compound, symmetry, system, theory, remark, theoretical minimum direct band gap [eV], experiment
AgBr3 (silver bromide), R-3m, -, hybrid DFT (HSE06), -, 1.559, -
quartz (SiO2), P3221, "(0001) surface, 9.1 Å film", r2SCAN+rVV10, -, 4.420, "bulk SiO2 (P42/mnm): optical gap 8.75 eV (single crystal, 290 K, optical absorption threshold)"
Hf2ZrTiS8 (hafnium zirconium titanium sulfide), Pm, "two-dimensional structure, 1 layer", HSE06+D3, -, 1.553, -
BaAl2S4 (barium aluminum sulfide), P4/nbm, "(100) surface, 3.8 Å film", rev-vdW-DF2, -, 2.711, "bulk BaAl2S4 (cubic, Pa-3): band gap 4.1 eV"
ZnAl2Se4 (zinc aluminum selenide), I-42m, "(101) surface, 9.7 Å film", hybrid DFT (HSE06), -, 3.104, "bulk ZnAl2Se4 (I-4): band gap 3.52 eV (13 K, optical energy gap)"
tetragonal YNbO4, I41/a, "(101) surface, 9.3 Å film", hybrid DFT (HSE06), "doubtful: the cells may differ in a second way, such as a distortion that only some of them made, so their differences needn't come from the stated change", 5.415, "bulk YNbO4 (monoclinic fergusonite, C2/c): band gap 4.56 eV (powder, 300 K, diffuse reflectance)"
Y3ScC2Se2, P3m1, "(11-20) surface, 5.5 Å film", DFT-LDA, -, 0.343, -
Mg2GeO4, Pbam, -, LAK, -, 4.608, "Mg2GeO4 (spinel, Fd-3m): optical gap 5.1 eV (film, spectroscopic ellipsometry)"
Mg2RuH6 (magnesium ruthenium hydride), Fm-3m, "(111) surface, 11.4 Å film", BLYP, -, 3.178, -
InGa4AsSb4, Imm2, -, HISS+SOC, -, 0.743, -
NaBi2NbO6 (sodium bismuth niobium oxide), P21/c, "(010) surface, 12.1 Å film", hybrid DFT (HSE06), -, 4.004, -
SrPtPoO6, P312, "(11-20) surface, 10.8 Å film", rMS-RPBEl, -, 0.670, -